## Mn2GaAlSn2 intermetallic (P4mm), neutral Ga-site vacancy (V_Ga), 24-site supercell, all Δμ = 0 relative to the elemental phases
GGA-PBEsol results
formation energy E_f: 1.33 eV

## CrSi2-type tantalum digermanide(0001) surface, 9.0 Å thick film
GGA-PBE results
remark: doubtful: it includes the strain energy of another functional's geometry
E_surf: 1.73 J m-2

## dhcp K (P63/mmc), (10-10) surface, 4.1 Å film
GGA-PBE results
E_surf: 0.11 J m-2
lab value: K (bcc, Im-3m): mean surface energy 0.149 J/m²

## MoSSe (P-3m1)
PBE+D3(BJ) results
remark: doubtful: the gap is so narrow that the bands may be crossed or inverted
calculated electronic band gap: 0.07 eV
lab value: MoSSe (P3m1): band gap 1.96 eV (film, 1 layer, 13 K, scanning tunnelling spectroscopy)

## rhenium nitride tetrachloride (I4), neutral Re-site vacancy (V_Re), 24-site supercell, all Δμ = 0 relative to the elemental phases
r²SCAN results
remark: doubtful: it includes the strain energy of another functional's geometry
formation energy E_f: 6.45 eV

## GaAlBiYO6 (R3)
GGA-PBEsol results
electron band mass: 0.48 m_e

## B2 AlPd (Pm-3m)
MEAM (force field) results
cell volume per atom: 13.2 Å^3/atom

## LiNaS (lithium sodium sulfide) (F-43m)
GGA-PBE results
cell volume per atom: 19.9 Å^3/atom